Simulation summary

According to optB88-vdW, α-Sn (space group Fd-3m, cubic) ((111) biaxial strain, ε = +1%) has a calculated electronic band gap of 0.00 eV. In the lab, unstrained Sn (Fd-3m) shows a band gap of 0 eV (at an unstated temperature).
At the DFT (r2SCAN) level, Co1 F6 Pb1 (space group R-3, rhombohedral) shows an electronic DOS in a window of about ±0.2 eV centered on the Fermi energy of 0.360 states/eV per atom, a spin polarization P close to the Fermi level of -93.96 %, a GH of 23.54 GPa, a modulus of elasticity (Hill average) of 54.28 GPa, a C11 of 48.36 GPa and a C12 of -3.33 GPa.
According to DFT (PBEsol), Al1 B1 Ga3 P5 (space group R3m, rhombohedral) (-0.75% [11-20] uniaxial strain) (remark: without LO-TO splitting) has a maximum zone-center phonon frequency (no LO-TO splitting) of 703 cm⁻¹.
At the rSCAN level, I2 Li1 Rb1 (space group Cmcm, orthorhombic) shows a formation energy of -1.66 eV atom⁻¹.
At the r²SCAN+SOC level, B2 Lu1 Ru3 (space group P6/mmm, hexagonal) shows a V/N of 12.8 Å^3/atom. Measurements on it find a volume of 12.88 Å³/atom (diffraction).
At the hybrid DFT (HSE06) level, Cd3 In1 Rh2 (space group Fmmm, orthorhombic) shows a bulk modulus K of 99 GPa.
According to DFT (r2SCAN), orthorhombic NiGe (space group Pnma, orthorhombic) has a V/N of 13.3 Å^3/atom. Experimentally, NiGe (Pnma) has a volume of 13.40 Å³/atom (diffraction).
At the r²SCAN+D3(BJ)-ATM level, Hf1 Mg3 N6 Ti1 Zr1 (space group C2, monoclinic) (remark: doubtful: it includes the strain energy of another functional's geometry) shows a mixing enthalpy with respect to C2/m Mg3HfTi2N6 and C2/m Mg3HfZr2N6 of 11.31 meV per atom.
According to DFT (PBEsol), Ba1 I6 K2 Sr1 (space group C2/m, monoclinic) has a formation energy of -1.82 eV atom⁻¹.
According to DFT (r2SCAN), Al1 Ca1 Pd1 Si2 (space group I-4m2, tetragonal) has a V/N of 17.5 Å^3/atom.
According to TASK, K1 Nb1 S3 (space group Amm2, orthorhombic) has a calculated lowest direct bandgap of 1.425 eV.
According to DFT (PBEsol), As2 Ga1 In3 P1 Sb1 (space group Cm, monoclinic) (remark: without LO-TO splitting) has a maximum zone-center phonon frequency (no LO-TO splitting) of 308 cm⁻¹.
According to DFT (PBEsol), CoPtB2 (space group Amm2) (remark: without LO-TO splitting) has a maximum zone-center phonon frequency (no LO-TO splitting) of 666 cm⁻¹.
According to DFT (r2SCAN), Cu3 Sb1 Te4 (space group I-42m, tetragonal) has an a-axis lattice constant of 6.078 Å, a unit-cell parameter c of 12.08 Å, a D_calc of 6.122 g/cm3 and a mean NN distance of 2.596 Å.
According to HISS+SOC, Cu2Au2SnPbO4 (space group C2) has an electron band mass of 0.40 m_e.
According to r²SCAN+D3(BJ), Hf1 Pb1 Se3 Te1 (space group P3m1, trigonal) (under biaxial strain of +2.4% in the (0001) plane, other dimensions fixed) (remark: without LO-TO splitting) has a maximum zone-center phonon frequency (no LO-TO splitting) of 194 cm⁻¹.